Computed values

compound	space group	functional	remark	result	lab value
InP (indium phosphide)	-	HSE06+D3	-	total (electronic + ionic) dielectric constant 11.5	static permittivity 12.4 (zincblende, 298 K)
LiClO4 (lithium perchlorate)	Pnma	vdW-DF2	-	formation energy -0.53 eV per atom	formation enthalpy -380.7 kJ/mol (298 K)
Cu3N	Pm-3m	DFT-r2SCAN	-	average volume per atom 13.7 Å³/atom	volume 13.87 Å³/atom (diffraction)
rock-salt lithium chloride	Fm-3m	HSEsol	-	unit-cell edge length a 5.052 Å	a = 5.14 Å (NaCl structure, 298 K)
CuSO4·5H2O	P-1	DFT-r2SCAN	-	Cu spin moment 0.76 Bohr magnetons	-
Heusler Pd2HfAl	-	optB88-vdW	-	unit-cell edge length a 6.417 Å	a = 6.37 Å (L2_1, polycrystal, powder XRD Rietveld)
rock-salt LaTe	Fm-3m	AM05	-	K_0 60 GPa	bulk modulus 60.6 GPa
beta-germanium disulfide	-	PBE0	it relaxed far from the starting structure	formation energy -0.41 eV per atom	formation enthalpy -125 kJ/mol, or -0.431 eV per atom (at 298 K, by fluorine bomb calorimetry)
MnP-type nickel monosilicide	-	B3LYP	-	elastic stiffness coefficient c33 239 GPa; elastic stiffness coefficient c44 113 GPa; elastic stiffness coefficient c66 114 GPa	-
rock-salt chromium nitride	Fm-3m	BLYP	in the listed cell's axes, as a mean over any domains of the calculated Pmmn structure	elastic stiffness coefficient c11 472 GPa; elastic stiffness coefficient c12 108 GPa; elastic stiffness coefficient c13 108 GPa; elastic stiffness coefficient c33 472 GPa; elastic stiffness coefficient c44 125 GPa; elastic stiffness coefficient c66 125 GPa	CrN (Fm-3m): C11 540 GPa (film, X-ray diffraction strain analysis of a polycrystalline coating)
CdCl2-type nickel chloride	-	optB88-vdW	-	average volume per atom 19.8 Å³/atom	volume 20.31 Å³/atom (diffraction)
RhSb3 (rhodium triantimonide)	Im-3	optB88-vdW	-	K_0 88 GPa	bulk modulus 95 GPa (skutterudite, powder, 298 K, Birch fit below 10 GPa, B0' fixed at 6, high-pressure XRD)
O3-lithium cobalt oxide	-	r2SCAN+U, at 300 K with vibrations	-	average volume per atom 8.1 Å³/atom	volume 8.06 Å³/atom (diffraction)
Co2TiGa	Fm-3m	DFT-HSE06	in its own antiferromagnetic order	magnetic moment 0.00 μ_B/atom	saturation moment per atom 0.2 μB (L2_1)
D022 VNi3	-	r2SCANh	-	V spin moment 0.00 Bohr magnetons; Ni spin moment 0.00 Bohr magnetons	-
YbAgGe	P-62m	OFR2	-	elastic stiffness coefficient c33 115 GPa; elastic stiffness coefficient c44 54.4 GPa; elastic stiffness coefficient c66 33.5 GPa	C33 39.7 GPa (ZrNiAl type, single crystal, 4.2 K, ultrasonic phase comparison), C44 34.4 GPa (single crystal, 4.2 K, zero magnetic field, ultrasonic phase comparison), C66 25 GPa (single crystal, 4.2 K, zero magnetic field, ultrasonic phase comparison)